DFT results

iron monoxide (FeO) (P2<sub>1</sub>/m, no. 11) / r²SCAN+U / average volume per atom 11.8 A^3/atom [observed: FeO (R-3m): volume = 10.07 Å³/atom (8 K, diffraction)]
Ti5Sn2Si (I4/mcm) / PBEsol / average volume per atom 17.0 A^3/atom
Na<sub>8</sub>La<sub>2</sub>O<sub>4</sub>(O<sub>2</sub>)<sub>3</sub> (R3m, no. 160) / r2SCAN / average volume per atom 14.0 A^3/atom
Cs2NaTeBr6 (I4/mmm) / r²SCAN+rVV10 / average volume per atom 36.6 A^3/atom
Be<sub>2</sub>(BO<sub>3</sub>)Cl (R-3c, no. 167) / r2SCAN / average volume per atom 12.6 A^3/atom
cinnabar mercury(II) telluride / r²SCAN+rVV10 / average volume per atom 30.8 A^3/atom [observed: HgTe (F-43m): volume = 33.70 Å³/atom (diffraction)]
Tl5Se2Br (I4/mcm) / r2SCAN / average volume per atom 31.3 A^3/atom
TlAsTe2 (Fd-3m) / r²SCAN+rVV10 / average volume per atom 29.8 A^3/atom
NaBeH<sub>3</sub> (P2<sub>1</sub>2<sub>1</sub>2<sub>1</sub>, no. 19) / r2SCAN / average volume per atom 10.1 A^3/atom
Pd<sub>2</sub>MnSn (Fm-3m, no. 225) / r2SCAN / average volume per atom 16.3 A^3/atom [observed: volume = 16.25 Å³/atom (diffraction)]
iron trichloride (FeCl<sub>3</sub>) (R-3c, no. 167) / r²SCAN+rVV10 / average volume per atom 20.8 A^3/atom [observed: FeCl3 (R-3): volume = 23.04 Å³/atom (diffraction)]
Ra<sub>4</sub>BiAsO (I4mm, no. 107) / r2SCAN / average volume per atom 39.1 A^3/atom
NiIr<sub>3</sub>AlSi<sub>3</sub> (P2<sub>1</sub>, no. 4), spin polarisation off / r2SCAN / average volume per atom 13.0 A^3/atom
SrAg2SiS4 (I-42m) / r2SCAN / average volume per atom 21.9 A^3/atom
NaCa<sub>2</sub>LaS<sub>4</sub> (I4/mmm, no. 139) / HSEsol / average volume per atom 23.5 A^3/atom
lutetium orthoborate (LuBO<sub>3</sub>) (Cm, no. 8) / r2SCAN / average volume per atom 10.3 A^3/atom [observed: LuBO3 (R-3c): volume = 11.31 Å³/atom (diffraction)]
Sc3C2Cl (C2/m) / r²SCAN+rVV10 / average volume per atom 14.5 A^3/atom
Rb<sub>4</sub>CdI<sub>6</sub> (Im-3m, no. 229) / r²SCAN+rVV10 / average volume per atom 48.5 A^3/atom
MnCo<sub>4</sub>Cd (F-43m, no. 216) / r2SCAN / average volume per atom 13.0 A^3/atom
EuBiO4 (P2/c) / r²SCAN+rVV10 / average volume per atom 13.5 A^3/atom
V<sub>2</sub>TcO<sub>6</sub>Cl<sub>2</sub> (P-3m1, no. 164) / r²SCAN+rVV10 / average volume per atom 16.2 A^3/atom
ordered Mg<sub>0.5</sub>Cd<sub>0.5</sub>Te (I-42d, no. 122) / r2SCAN / average volume per atom 34.5 A^3/atom
Mg<sub>2</sub>NiSn (P6<sub>3</sub>/mmc, no. 194) / PBE / average volume per atom 20.0 A^3/atom
ThFe<sub>2</sub>Co<sub>3</sub> (Cmmm, no. 65) / r2SCAN / average volume per atom 14.8 A^3/atom
Sb4Se3S3 (Pmc21) / r²SCAN+D4 / average volume per atom 26.1 A^3/atom
Fr<sub>3</sub>AuSn<sub>4</sub> (P-4m2, no. 115) / r2SCAN / average volume per atom 46.6 A^3/atom
Li<sub>2</sub>CaSi (P6<sub>3</sub>/mmc, no. 194) / r2SCAN / average volume per atom 22.0 A^3/atom
Ba<sub>2</sub>Hf<sub>2</sub>O<sub>5</sub>Cl<sub>2</sub> (I4/mmm, no. 139) / optB86b-vdW / average volume per atom 19.4 A^3/atom
lithium chromite (LiCrO<sub>2</sub>) (P3m1, no. 156) / r²SCAN+U / average volume per atom 9.4 A^3/atom [observed: LiCrO2 (R-3m): volume = 8.76 Å³/atom (diffraction)]
copper(I) tetrathiophosphate (Cu<sub>3</sub>PS<sub>4</sub>) (I-42m, no. 121) / r2SCAN / average volume per atom 17.2 A^3/atom [observed: Cu3PS4 (Pmn21): volume = 17.52 Å³/atom (diffraction)]
potassium dithionate (K<sub>2</sub>S<sub>2</sub>O<sub>6</sub>) (P321, no. 150) / r2SCAN / average volume per atom 17.4 A^3/atom [observed: volume = 17.40 Å³/atom (diffraction)]
Gd<sub>2</sub>NiMnO<sub>6</sub> (P2<sub>1</sub>/c, no. 14) / PBE / average volume per atom 11.3 A^3/atom